DFT results

r²SCAN predicts that the (0001) surface of Pb3Zr6N4 (P63/mmc) has a surface energy of 0.1 J/m². r²SCAN gives PaPtAl (F-43m, #216) a bulk modulus of 135 GPa. r2SCAN+U gives La4Cu3WO12 (P2_1/c, #14) an energy of formation of -2.6 eV per atom. HSE gives Hf3Zr3O10Se2 (Pc, #7) a computed least direct gap of 2.48 eV. r²SCAN gives m-Nb12O29 a volume of 14 Å³ per atom. Measurements on it find a volume of 13.96 Å³/atom (diffraction). HSE gives Hf3N4 (Pnma) a computed band gap of 1.1 eV. As measured, Hf3N4 (cubic Th3P4 type, I-43d) has a band gap of 1.8 eV (nearly direct; spectroscopy combined with theory, soft X-ray spectroscopy). r²SCAN predicts that the (010) facet of ZnBeO2 (Pna2_1, #33) has a surface energy of 1.3 J/m². learned potential, on a structure that it relaxed and DFT didn't gives the (001) facet of Ru3Ga (C2, #5) an adsorption energy of CO by a learned potential, on a structure that it relaxed and DFT didn't of -2.02 eV.